- monoclinic calcium acetylide-II: r2SCAN meta-GGA mean atomic volume 16 Å^3/atom; vs measured: CaC2 (P-1): volume = 16.32 Å³/atom (diffraction)